Calculated properties

We ran HSE06 on SnGe4SSe4 [R3m] (-1% uniaxial strain along [0001]) and found that its calculated band gap E_g is 0.6 eV.

We ran GFN1-xTB (tight binding) on In₃Al₃NP₅ [P3m1] (uniaxially strained by +1.5% along [11̄00]) and found that its volume is 22 Å³/atom.

When Zr₃W [Pm3̄n] is calculated with PET-MAD-S 1.6 (machine-learned potential), the volume is 21 Å³/atom.

When YRh₂AlGa [Fmm2] is calculated with HSE06, the DOS near E_F (about ±0.4 eV) is 0.392 states/eV per atom, the highest phonon frequency at q = 0 for the cell used in the calculation is 364.0 cm^-1 and the mixing energy relative to YRh₂Ga₂ and YRh₂Al₂ in the I4/mmm structure is -5.632 meV atom⁻¹.

We ran HISS on RuO₂ [P4₂/mnm] ((001)-plane biaxial strain: -2.25%) and found that its calculated band gap E_g is 0.0 eV. In experiments on unstrained RuO2 (P42/mnm), the band gap is 0 eV (a metal, no gap).

When Pt₂NiAl₃ [R3m] ((112̄0)-plane biaxial strain: +1%) is calculated with HSE06, the volume is 16 Å³/atom.

When ordered AlSb₀.₇₅As₀.₂₅ [R3̄m] is calculated with r2SCAN, the DOS near E_F (about ±0.2 eV) is 0.400 states/eV per atom.

We ran r2SCAN+D3(BJ)-ATM on Ca2ThS4 [Cmmm] and found that its conduction-band effective mass is 0.63 mₑ.

We ran rVV10 on Sb3GaSe4Te2 [Cm] and found that its mean nearest-neighbour distance of Se is 2.612 Å.

We ran PBEsol+U on Ti3O [R-3c] and found that its calculated band gap E_g is 0.0 eV.

When Nb₆Pt₃CuNi₂ [C2/m] (pressurized to 5 GPa) is calculated with HSE06, the calculated band gap E_g is 0.0 eV.

When Hg₂CdTe₃ [Imm2] (constrained to the Hg₂ZnTe₃ lattice) is calculated with B1WC, the calculated lowest direct bandgap is 0.520 eV.

We ran GW (G₀W₀@r2SCAN) on ordered AlP₀.₂₅As₀.₇₅ [Pmm2] (uniaxially strained by -3% along [001]) and found that its calculated band gap E_g is 2.0 eV.

We ran PBEsol on Fe2Ni2Ga [R-3m] (remark: without LO-TO splitting) and found that its highest phonon wavenumber at q = 0 (without LO–TO splitting) is 265 cm^-1.

We ran r2SCAN on V2Mn [I4/mmm] (-0.5% biaxial strain in the (110) plane) and found that its a is 2.873 Å, its c lattice constant is 8.765 Å, its mass per unit volume is 7.197 g/cc, its average distance from each atom to its closest neighbor is 2.462 Å, its shortest Mn–X distance (X in the first shell) is 2.462 Å and its longest Mn bond length in the first coordination shell is 2.478 Å.

We ran optPBE-vdW on cubic perovskite SrSiO₃ and found that its heat of formation is -2.9 eV per atom. Measurements on SrSiO3 (C2/c) find a formation enthalpy of -1633.9 kJ/mol, or -3.3868 eV/atom (298 K).